Simulation summary

LaNiC2 [#38] / r²SCAN / transverse sound velocity: 3.54 km s⁻¹
rock-salt RbF / r²SCAN / transverse sound velocity: 1.94 km s⁻¹ / Debye temperature (ΘD): 223 K [measured: transverse speed of sound = 1.828 km/s (rock salt, 295 K, Hill average of single-crystal constants, ultrasonic pulse), Debye temperature = 222 K (rocksalt, from elastic constants, zero-temperature value from experimental elastic constants)]
Co2Al5 [P63/mmc] / r²SCAN / transverse sound velocity: 4.63 km s⁻¹ / Debye temperature (ΘD): 640 K [measured: Debye temperature = 601 K (single crystal, calorimetric, relaxation calorimetry)]
zinc-blende InAs [#216] / r²SCAN / transverse sound velocity: 2.27 km s⁻¹ / Debye temperature (ΘD): 245 K [measured: transverse speed of sound = 2.35 km/s, Debye temperature = 247 K (zinc blende)]